In experiments on the (110) surface of GaAs (F-43m), the ionisation energy is 5.56 eV (single crystal, (110) face, cleaved surface, photoelectric yield). A (110) slab of GaAs (12.2 Å slab) was studied in DFT-PBE, where its ionisation energy equals 4.90 eV.

Within PBE+D3(BJ), Sb2SeTe2 in P1 is found to have an a of 4.189 angstrom, a lattice parameter b of 7.255 angstrom and a c of 10.11 angstrom.

monoclinic HfTiV$_2$O$_8$ in Pm, No. 6 was studied in revTPSS, where its magnetization M equals 0.17 Bohr magnetons per atom.

A neutral silicon vacancy ($\mathrm{V_{Si}}$) in tetragonal WGeSi in I4mm, No. 107 (calculated in a cell of 27 atoms) was studied in DFT (LDA), where its average DOS within approximately ±0.4 eV of the Fermi level equals 0.352 states/eV per atom.

Within DFT-HSE06, a (10$\bar{1}$0) thin film of YAuSn (thickness ~8 Å, Ge replacing the outermost Sn atoms) is found to have a workfunction of 4.34 eV.

In experiments on CdCl2 (R-3m), the formation enthalpy is -392 kJ/mol (trigonal). Within MACE-MPA-0 (machine-learned potential), rhombohedral CdCl$_2$ in R$\bar{3}$m, No. 166 (remark: doubtful: it includes the strain energy of another functional's geometry) is found to have a formation enthalpy of -1.21 eV/atom.

The (110) surface of SrH2 in Fm-3m (10.4 Å film) was studied in HSE06@PBE, where its ionisation energy equals 3.89 eV.

A 2D sheet of monoclinic In$_5$GaTe$_3$Se$_3$ in Cm, No. 8 (thickness of 2 layers) was studied in r2SCAN+D3(BJ) (remark: doubtful), where its EA equals 4.10 eV.

Within vdW-DF-C09, tetragonal SrAg$_2$Si$_2$ in I4/mmm, No. 139 (remark: doubtful: it includes the strain energy of another functional's geometry) is found to have a formation enthalpy of -0.38 eV/atom.

In experiments on LiBeAs (P4/nmm), the volume is 14.57 Å³/atom (diffraction). Within MACE-MPA-0+D3(BJ) (machine-learned potential), LiBeAs in P4/nmm is found to have an average volume per atom of 13.7 Å³/atom.

C54 TiSi$_2$ in Fddd, No. 70 was studied in RPBE, where its average DOS within approximately ±0.4 eV of the Fermi level equals 0.364 states/eV per atom.

A 2D sheet of 2H beta-GaSe (thickness of 3 layers) was studied in PBE+D3(BJ), where its cleavage energy equals 0.30 J/m^2.